DFT results

N1 S1 Ta1 (R-3m, rhombohedral) was studied in optPBE-vdW, where its V/N equals 16.1 Å³ per atom.
Ba1 C2 Ru2 (I4/mmm, tetragonal) was studied in MS1, where its N(E) within ~0.2 eV of EF equals 0.472 states/eV per atom.
ordered Ga0.8Al0.2As (I-4, tetragonal) was studied in hybrid DFT (HSE06) (remark: doubtful: two programs disagree under PBEsol), where its density equals 4.925 g cm⁻³.
Cs2 F5 Zn1 (P4/mmm, tetragonal) (-2% biaxial strain in the (001) plane) was studied in DFT-LDA (remark: doubtful: the average over energy may be far from the value at the Fermi level itself, and can even change the other way), where its N(E) within ~0.2 eV of EF equals 0.864 states/eV per atom.
Ge2 Mg3 O8 Zn1 (R-3m, rhombohedral) was studied in DFT (PBEsol), where its elastic stiffness constant C33 equals 313.0 GPa, its elastic stiffness constant C44 equals 84.73 GPa, its Poisson's ratio (Hill) equals 0.275, its polycrystalline longitudinal sound velocity equals 7.818 km/s, its polycrystalline transverse sound velocity equals 4.358 km/s and its Debye temperature from elastic wave velocities equals 667.2 K.
zirconium orthogermanate (ZrGeO4) (Cmmm, orthorhombic) was studied in DFT-LDA, where its reciprocal of the direction-averaged inverse hole effective mass equals 1.693 m_e.
YLuO3 (Pnma) (+1.5% biaxial strain in the (001) plane) was studied in DFT (PBEsol), where its frequency of the lowest Γ-point optical mode (negative values denote imaginary frequencies) equals 25.89 cm⁻¹, its average high-frequency dielectric constant equals 4.519 and its n∞ (orientational average) equals 2.126.
Within DFT (PBEsol), dicesium pentafluoroaluminate (Cs2AlF5) (P4/mmm, tetragonal) is found to have a V/N of 20.4 Å³ per atom. Experiment gives Cs2AlF5 (Pmn21) a volume of 19.29 Å³/atom (295 K, diffraction).
Al2 Ga1 N3 (P3m1, trigonal) (-1% biaxial strain in the (0001) plane) was studied in DD-r2SCANH, where its calculated energy band gap equals 4.97 eV. Experimentally, Al2 Ga1 N3 (alloy, P63mc) has a band gap of 4.87 eV (film, optical transmittance and reflectance).
L12 Cu3Al (Pm-3m) was studied in rMS-RPBEl, where its N(E) within ~0.2 eV of EF equals 0.296 states/eV per atom and its average electron speed at the Fermi level equals 10.66 10⁵ m/s.
Within DSH, Al2 Br2 S1 Se1 (P-1, triclinic) is found to have a calculated energy band gap of 5.61 eV.
La2 Mg3 Sr1 (P4/mmm, tetragonal) was studied in DFT (r2SCAN), where its ρph(300 K) in the ab plane equals 67.51 micro-ohm cm, its phonon resistivity ρph parallel to c at T = 300 K equals 85.95 micro-ohm cm, its λ equals 0.447 and its electron mean free path (EMFP) at 300 K equals 3.802 nm.
Cr1 Ga1 (P2_13, cubic) was studied in r2SCAN+rVV10 (remark: not the ground state; doubtful), where its N(E) within ~0.2 eV of EF equals 0.898 states/eV per atom.
Ge1 P1 Rh2 Sr1 (I4mm, tetragonal) was studied in PET-OMAD-S (machine-learned potential), where its V/N equals 17.7 Å³ per atom.
Within DFT (r2SCAN), MgZrIrTl (F-43m) is found to have a CBM effective mass of 1.06 m_e.
Bi1 O3 Sc1 (C2/m, monoclinic) was studied in DFT-LDA, where its calculated energy band gap equals 2.04 eV.